DFT results

| crystal | space group | system | functional | remark | computed band gap [eV] | lab value |
|---|---|---|---|---|---|---|
| Al2InScN4 | P2/m | - | HSE06 hybrid DFT | - | 3.12 | - |
| cubic Y2O3 | Ia-3 | at 12 GPa | HSE06@PBE | - | 6.08 | Y2O3 (Ia-3) at ambient pressure: band gap 5.6 eV (approximate) |
| SnTiPb2O6 | Pmm2 | - | DFT (PBE) | - | 2.47 | - |
| Cd2CaAs2 | P-3m1 | under biaxial strain of -1% in the (0001) plane | HSE06@PBE | - | 0.84 | - |
| AlInSb2 | P3m1 | applied [11-20]–[0001] shear of +1.8% | HSE06@PBE | - | 1.07 | - |
| NiHfGe2 | Pmn21 | +2.4% [001] uniaxial strain, lateral dimensions fixed | DFT (PBEsol) | - | 0.00 | - |
| β-trisilicon tetranitride | - | +4.5% uniaxial deformation along [11-20] | DFT (PBEsol) | - | 4.06 | unstrained Si3N4 (amorphous): band gap 5.0 eV (stoichiometric) |
| ZnMgO2 | P3m1 | under biaxial strain of +1.5% in the (0001) plane | DFT (PBEsol) | - | 1.23 | ZnMgO2 (alloy, P63mc): band gap 4.5 eV (film) |
| BiMgK | P4/nmm | - | r2SCAN meta-GGA | - | 0.96 | band gap 0.02 eV (single crystal, 5.2 K, scanning tunnelling spectroscopy) |
| SnPbCd | Fmmm | - | DFT (PBEsol) | - | 0.00 | - |
| ZrGe3O8 | C222 | - | RPBE | - | 2.34 | - |
| GeSnO4 | P63mc | - | HSEsol | - | 4.01 | - |
| Ti2SnPb3O9 | Cm | -0.5% uniaxial deformation along [010] | LDA+U | doubtful: the cell may not be fully relaxed | 2.52 | - |
| 3C-carborundum | F-43m | - | PBE0 | - | 3.02 | band gap 2.39 eV (3C, 298 K) |
| InGaO3 | Cm | +2% uniaxial strain along [010], other dimensions held | HSEsol | - | 2.64 | unstrained InGaO3 (β-Ga2O3 type, C2/m): band gap 3.3 eV (approximate) |
| cubic zirconium(IV) oxide | - | - | r2SCAN meta-GGA | - | 3.87 | band gap 5.8 eV (cubic fluorite, indirect) |
| TiZr3O6Se2 | Pm | at a pressure of 12 GPa | GW (G₀W₀@PBE) | - | 2.40 | - |
| Ga3PAs2 | P3m1 | - | MS2 | - | 1.21 | - |
| cubic fluorite tin(IV) oxide | - | - | DFT-LDA | - | 0.33 | SnO2 (rutile, P42/mnm): band gap 3.54 eV (298 K, direct) |
| Ga2TeSe | P3m1 | +0.8% biaxial strain in the (0001) plane | HSE06@PBE | - | 0.75 | GaTe0.5Se0.5 (alloy, monoclinic, C2/m): band gap 1.8 eV (nanostructure, photoluminescence) |
| GaInSc2O6 | P1 | ordering with P1 symmetry, 50% of pairs unlike | HSE06 hybrid DFT | doubtful: the cells may differ in a second way, such as a distortion that only some of them made, so their differences needn't come from the stated change | 4.24 | - |
| WMoTe4 | P-6m2 | - | r2SCAN+rVV10 | - | 0.92 | - |
| WSeTe | P63mc | - | r2SCAN+rVV10 | - | 0.94 | - |
| MnAgO2 | Cmcm | +3% (001) biaxial strain, out-of-plane dimension fixed | DFT (PBEsol) | - | 0.00 | unstrained MnAgO2 (C2/m): band gap 1.43 eV (powder, indirect optical transition) |
| SnZrSr2O6 | P4/mmm | - | DFT (PBEsol) | - | 3.90 | - |
| epsilon-InSe | P-6m2 | -3% biaxial strain in the (0001) plane | HSE03 | - | 1.47 | unstrained InSe (P-6m2): band gap 1.31 eV (4 K, near-band-edge photoluminescence peak) |
| WMoS3Te | P3m1 | - | HSE06@PBE | - | 0.86 | - |
| MgSnN2 | P3m1 | - | RPBE | - | 0.00 | MgSnN2 (alloy, Fm-3m): band gap 2.3 eV |
| AlGaN2 | R3m | +1.5% uniaxial deformation along [11-20] | PBE0@PBE | - | 4.56 | - |
| titanium | Im-3m | at a pressure of 5 GPa | r2SCAN meta-GGA | - | 0.00 | Ti (β (bcc), Im-3m) at ambient pressure: band gap 0 eV (metallic, no gap) |
| ZnMg3O4 | Pm-3m | - | GW (G₀W₀@PBEsol) | - | 4.23 | - |
| Ga2LiNaTe4 | I-42m | - | HSE06 hybrid DFT | - | 1.35 | - |